First-principles data

PET-OMat-S (machine-learned potential) gives Mg3SbH3 (space group Pm-3m) (remark: without LO-TO splitting) a maximum zone-center phonon frequency (no LO-TO splitting) of 658 cm-1.

EAM (force field) predicts that PdAuAg6 (space group P4/mmm) (remark: without LO-TO splitting) has a maximum zone-center phonon frequency (no LO-TO splitting) of 180 cm-1.

PBE gives CuAu-ordered In0.5Ga0.5P (remark: without LO-TO splitting) a maximum zone-center phonon frequency (no LO-TO splitting) of 326 cm-1. As measured, In0.5Ga0.5P (alloy, F-43m) has a highest zone-centre phonon of 372 cm⁻¹ (infrared transmission).

PBE predicts that BaK3 (space group Fm-3m) has a lowest zone-center optical phonon frequency (negative if imaginary) of 56.92 cm-1.